Q: What does MACE-MPA-0+D3(BJ) (machine-learned potential) give for Mo1 Se4 W1 (Pmma)?
A: The volume is 20.6 Å³ per atom.

Q: What does WC give for cubic pyrochlore Cd2Nb2O7?
A: The volume is 12.7 Å³ per atom.
When it is measured, the volume is 12.67 Å³/atom (diffraction).

Task: estimate the SevenNet-0 (machine-learned potential) result for Ca1 O4 Sr1 V1 (I4mm) (-2.4% [001] uniaxial strain).
Answer: volume 13.1 Å³ per atom

Task: estimate the DFT-PBE result for Ga1 Sb1.
Answer: volume 30.0 Å³ per atom